Calculations on InGa$_{2}$As$_{3}$ (space group Imm2, No. 44) (pressure: 1.5 GPa) with PET-OMat-S (machine-learned potential) yield a volume of 25.0 Å³/atom.

Calculations on B2 nickel titanium with CHGNet 0.3.0 (machine-learned potential) yield a volume of 13.6 Å³/atom. Measurements on TiNi (P21/m) find a volume of 13.70 Å³/atom (diffraction).

Calculations on Al$_{2}$AsSb (space group P$\bar{4}$m2, No. 115) with DFT-PBE yield a volume of 26.8 Å³/atom.

With DFT-PBEsol, we obtain for Fe$_{2}$Mn (space group I4/mmm, No. 139) (-4.5% axial strain in the [110] direction) (remark: doubtful) a volume of 10.4 Å³/atom.

With DFT-PBE, we obtain for WHfCSi (space group R3m, No. 160) a volume of 14.4 Å³/atom.

With WC, we obtain for SiZrO$_{4}$ (space group P$\bar{4}$m2, No. 115) (pressure: 3 GPa) a volume of 9.9 Å³/atom. In the lab, SiZrO4 (I41/amd) at ambient pressure shows a volume of 10.91 Å³/atom (diffraction).

With r2SCAN+rVV10, we obtain for BiTiO$_{3}$ (space group R3m, No. 160) a volume of 12.5 Å³/atom.

With MACE-MPA-0 (machine-learned potential), we obtain for CuInSn2O6 (space group Pmm2) (-2.4% uniaxial strain along [001]) a volume of 14.4 Å³/atom.

Calculations on Ge2InGaTe5 (space group P3m1) with DFT (LDA) yield a volume of 26.5 Å³/atom.

Calculations on zircon-type cerium orthovanadate with DFT-r2SCAN yield a volume of 14.4 Å³/atom. When it is measured, the volume is 14.73 Å³/atom (diffraction).

Calculations on MgZnO$_{2}$ (space group Cmmm, No. 65) with MACE-MPA-0 (machine-learned potential) yield a volume of 12.8 Å³/atom.

Calculations on magnesium ferrite (MgFe$_{2}$O$_{4}$) (space group I4$_{1}$/amd, No. 141) (biaxially strained by +0.8% in the (100) plane) with DFT-PBEsol yield a volume of 10.7 Å³/atom. When unstrained MgFe2O4 (P4122) is measured, the volume is 9.98 Å³/atom (diffraction).

Calculations on SiGe (space group R3m, No. 160) (biaxially strained by +1.6% in the (0001) plane) with PET-MAD-S 1.6 (machine-learned potential) yield a volume of 21.9 Å³/atom.

Calculations on Cu2CdO4 (space group I41/amd) with DFT (LDA) yield a volume of 11.6 Å³/atom.

Calculations on Nb$_{2}$CN (space group Pmmm, No. 47) with DFT-PBE yield a volume of 11.1 Å³/atom.

Calculations on Ga$_{3}$P$_{2}$N (space group Cmc2$_{1}$, No. 36) (+1.6% axial strain in the [001] direction) with vdW-DF-cx yield a volume of 17.5 Å³/atom.

Calculations on Hf$_{3}$SnO$_{8}$ (space group Pmm2, No. 25) with DFT-PBEsol yield a volume of 11.1 Å³/atom.

Calculations on ZrNb$_{2}$N$_{3}$ (space group Immm, No. 71) (biaxially strained by +1.2% in the (100) plane) with BLYP yield a volume of 12.0 Å³/atom.

With DFT-PBE, we obtain for SrLaGaO4 (space group I4mm) (-0.5% biaxial strain in the (100) plane) a volume of 13.7 Å³/atom.

Calculations on Cd$_{2}$HgF$_{6}$ (space group Immm, No. 71) (biaxially strained by +1% in the (100) plane) with SevenNet-l3i5 (machine-learned potential) yield a volume of 14.3 Å³/atom.

Calculations on TaNb4C5 (space group P-6m2) with DFT-r2SCAN yield a volume of 11.6 Å³/atom.

With DFT-PBE, we obtain for SiGe$_{5}$Sb$_{8}$ (space group Pm, No. 6) a volume of 34.2 Å³/atom.

Calculations on CoNi2GeSi2 (space group Pm) with PET-OMat-S (machine-learned potential) yield a volume of 12.0 Å³/atom.

Calculations on SrCdHf$_{2}$O$_{6}$ (space group Fm$\bar{3}$m, No. 225) with SCAN yield a volume of 13.5 Å³/atom.

With CHGNet 0.3.0 (machine-learned potential), we obtain for columbite-type stannic oxide a volume of 12.4 Å³/atom. When SnO2 (P42/mnm) is measured, the volume is 11.92 Å³/atom (diffraction).

With MACE-MPA-0 (machine-learned potential), we obtain for Ta3Nb3Ga4 (space group Amm2) a volume of 16.9 Å³/atom.

Calculations on willemite-II silicon nitride (+2.4% axial strain in the [111] direction) with MACE-MPA-0 (machine-learned potential) yield a volume of 9.9 Å³/atom. In experiments on unstrained Si3N4 (P63/m), the volume is 10.40 Å³/atom (295 K, diffraction).

Calculations on CsCl-type LaMg with PET-OMat-S (machine-learned potential) yield a volume of 31.3 Å³/atom. As measured, LaMg (Pm-3m) has a volume of 31.29 Å³/atom (diffraction).

Calculations on CsRb$_{4}$ (space group C2/m, No. 12) with DFT-PBE yield a volume of 96.7 Å³/atom.

Calculations on Hf$_{2}$N$_{2}$O (space group I4/mmm, No. 139) with SevenNet-0 (machine-learned potential) yield a volume of 17.4 Å³/atom.

Calculations on WC-type molybdenum phosphide with SevenNet-l3i5 (machine-learned potential) yield a volume of 14.6 Å³/atom. In the lab, it shows a volume of 14.35 Å³/atom (diffraction).

Calculations on Ba$_{3}$HfZr$_{2}$O$_{9}$ (space group Cmmm, No. 65) (biaxially strained by +1% in the (001) plane) with DFT-PBE yield a volume of 15.3 Å³/atom.